Simulation summary

[PBEsol] rock-salt titanium nitride (space group Fm-3m, no. 225), pressure: 2.5 GPa (remark: without LO-TO splitting): top optical phonon = 546 cm⁻¹
[PBEsol] rock-salt magnesium sulfide (space group Fm-3m, no. 225) (remark: without LO-TO splitting): top optical phonon = 244 cm⁻¹ [experimental value: highest zone-centre phonon 240 cm⁻¹ (infrared spectroscopy)]
[PBEsol] delafossite RhCuO2 (space group R-3m, no. 166) (remark: without LO-TO splitting): top optical phonon = 691 cm⁻¹
[PBE] zinc-blende beryllium sulfide (space group F-43m, no. 216) (remark: without LO-TO splitting): top optical phonon = 559 cm⁻¹
[PET-OMAD-S (machine-learned potential)] zinc-blende gallium arsenide (space group F-43m, no. 216) (remark: without LO-TO splitting): top optical phonon = 255 cm⁻¹ [experimental value: highest zone-centre phonon 269.1 cm⁻¹ (polycrystal, 295 K, micro-Raman)]
[r2SCAN] Cd2LaGe2 (space group P-3m1, no. 164) (remark: without LO-TO splitting): top optical phonon = 172 cm⁻¹
[PBEsol] Al4Pt (space group I4/mmm, no. 139) (remark: without LO-TO splitting): top optical phonon = 329 cm⁻¹
[PBEsol] platinum(II) sulfide (space group P42/mmc, no. 131) (remark: without LO-TO splitting): top optical phonon = 478 cm⁻¹
[PBEsol] W2TaCu (space group P4mm, no. 99) (remark: without LO-TO splitting): top optical phonon = 206 cm⁻¹
[PBEsol] niobium monoxide (space group Pm-3m, no. 221), pressure: 1.5 GPa (remark: without LO-TO splitting): top optical phonon = 517 cm⁻¹
[PET-MAD-S 1.6 (machine-learned potential)] NbTaMo2 (space group Fm-3m) (remark: without LO-TO splitting): top optical phonon = 204 cm⁻¹
[PBEsol] Lu (space group P63/mmc), at 8 GPa (remark: without LO-TO splitting): top optical phonon = 147 cm⁻¹